Calculated properties

Q: What does DFT (PBEsol) give for Lu3InO4F4 (P1)?
A: The volume per atom is 13.1 Å^3/atom.

When CaF2 (Fm-3m) is measured, the volume is 13.59 Å³/atom (diffraction).
Q: What does DFT (PBEsol) give for CaF2 (Fm-3m)?
A: The volume per atom is 13.3 Å^3/atom.

Task: estimate the DFT (PBEsol) result for ZrAgCu4 (F-43m, No. 216).
Answer: volume per atom 13.6 Å^3/atom

Q: What does r2SCAN+SOC give for Y2SnC (R-3m)?
A: The volume per atom is 22.5 Å^3/atom.

Experiment gives KAlO2 (Pbca) a volume of 14.35 Å³/atom (300 K, diffraction).
Task: estimate the r2SCAN+D3(BJ)-ATM result for potassium metaaluminate (KAlO2) (P63/mmc, No. 194).
Answer: volume per atom 11.0 Å^3/atom

Task: estimate the HSE06 hybrid DFT result for MgHfPd2 (Fm-3m, No. 225) (+1% biaxial strain in the (111) plane).
Answer: volume per atom 17.3 Å^3/atom

Task: estimate the HSE06 hybrid DFT result for EuMg6In2 (P4/mmm, No. 123).
Answer: volume per atom 25.8 Å^3/atom

Task: estimate the rVV10 result for ZrGaAl2 (I4/mmm, No. 139) (at 15 GPa).
Answer: volume per atom 15.9 Å^3/atom

Q: What does r2SCAN meta-GGA give for Na3TeF (Pm-3m, No. 221) (at 4 GPa)?
A: The volume per atom is 18.4 Å^3/atom.

Q: What does BLYP give for AgCu2Al (P4/mmm)?
A: The volume per atom is 14.9 Å^3/atom.

Q: What does PET-MAD-S 1.6 (machine-learned potential) give for Hg3CdTe4 (P-43m)?
A: The volume per atom is 35.5 Å^3/atom.

Q: What does DFT (PBEsol) give for Pb2MgSnTe4 (R3m) (-2% biaxial strain in the (11-20) plane)?
A: The volume per atom is 30.3 Å^3/atom.